Simulation summary

Q: What does HSE06@PBE give for InB2N3 (R-3c)?
A: The calculated lowest direct bandgap is 3.295 eV.

Q: What does DFT (PBE) give for the (11-20) facet of ordered HgSe0.5Te0.5 (R3m) (6.7 Å thick)?
A: The calculated lowest direct bandgap is 0.733 eV.

Task: estimate the DFT (PBEsol) result for the (0 1 0) facet of BiSbSTe2 (C2/m) (8.4 Å thick).
Answer: calculated lowest direct bandgap 0.991 eV

Task: estimate the HSE06@PBE result for the (11-20) facet of GaAl2As2P (P3m1) (7.9 Å thick).
Answer: calculated lowest direct bandgap 2.158 eV

Q: What does HSE06@PBE give for the (11-20) surface of Zn2SeTe (P3m1) (6.3 Å film)?
A: The calculated lowest direct bandgap is 2.943 eV.
Experimentally, bulk ZnSe0.5Te0.5 (alloy, F-43m) has a band gap of 2.12 eV.

Q: What does HSE06@PBE give for a 2D sheet of MoSeTe (P63mc) (1 layer thick)?
A: The calculated lowest direct bandgap is 1.739 eV.

Q: What does HSE06 hybrid DFT give for the (100) surface of In3GaTe2Se2 (C2) (8.1 Å film) (remark: doubtful: the cells may differ in a second way, such as a distortion that only some of them made, so their differences needn't come from the stated change)?
A: The calculated lowest direct bandgap is 1.482 eV.

Task: estimate the DFT (PBEsol) result for the (1 0 0) facet of titanium dioxide-II (Pbcn) (6.8 Å thick).
Answer: calculated lowest direct bandgap 2.581 eV
Experiment gives bulk TiO2 (anatase, I41/amd) a smallest direct gap of 3.5 eV.

Q: What does HSE06 hybrid DFT give for BiSbTe3 (P2/m)?
A: The calculated lowest direct bandgap is 0.353 eV.

Task: estimate the r2SCANh result for the (1 0 0) facet of orthorhombic perovskite strontium hafnate (Pnma) (11.6 Å thick).
Answer: calculated lowest direct bandgap 4.991 eV
In the lab, SrHfO3 (Pnma) shows a band gap of 6.1 eV (film, spectroscopic ellipsometry).

Q: What does PBE+D3 give for the (010) surface of InGaAl2Sb4 (Cm) (11.0 Å film)?
A: The calculated lowest direct bandgap is 0.800 eV.

Task: estimate the HSE06+D3(BJ) result for the (0 0 1) facet of rock-salt lithium fluoride (9.8 Å thick).
Answer: calculated lowest direct bandgap 8.542 eV
As measured, bulk LiF (Fm-3m) has a band gap of 14.2 eV (bulk).

Q: What does PBE0@PBE give for LaSi2TaO8 (I-4m2)?
A: The calculated lowest direct bandgap is 5.865 eV.

Task: estimate the DFT-LDA result for the (0 1 0) facet of GaAl3As3Sb (Cm) (8.1 Å thick).
Answer: calculated lowest direct bandgap 1.225 eV

Task: estimate the PBE0@PBE result for Li3GaAl2O6 (C2/m).
Answer: calculated lowest direct bandgap 7.949 eV

Q: What does HSE06 hybrid DFT give for the (0 1 0) facet of ordered Hf0.5Ti0.5O2 (P21212) (10.1 Å thick)?
A: The calculated lowest direct bandgap is 4.418 eV.